Within PBEsol+SOC, CsMnSb in P4/nmm is found to have a maximum atom-resolved spin moment of 3.748 μB and a maximum absolute site-resolved orbital moment m_orb of 0.046 μB. As measured, it has an ordered moment of 4.31 μB (powder, for Mn, 10 K, neutron diffraction).

Within PBEsol, Ag2UF6 in P-62m, hexagonal is found to have a maximum atom-resolved spin moment of 1.662 μB.

Cs2MnF5 in P4/mmm, tetragonal was studied in B1WC (remark: not the ground state), where its maximum atom-resolved spin moment equals 3.727 μB.

Within r²SCAN+D3(BJ), C12H11Cl3CoN6 in P-1, triclinic (at 1 gigapascals) is found to have a maximum atom-resolved spin moment of 2.460 μB.

LaCrCl2F4 in I4/mmm (+1% biaxial strain in the (001) plane) was studied in HSE12s, where its maximum atom-resolved spin moment equals 2.901 μB.

Rb2MnI6 in Fm-3m, cubic was studied in HSEsol, where its maximum atom-resolved spin moment equals 4.020 μB.

Co3P2O8 in Cmce, orthorhombic was studied in HSE06, where its maximum atom-resolved spin moment equals 2.733 μB. Experiment gives Co3P2O8 (P21/c) an ordered moment of 3.49 μB (single crystal, for Co, 4.2 K, single-crystal neutron diffraction).

Within HSE06, CuNi2IO6 in R3 is found to have a maximum atom-resolved spin moment of 1.750 μB.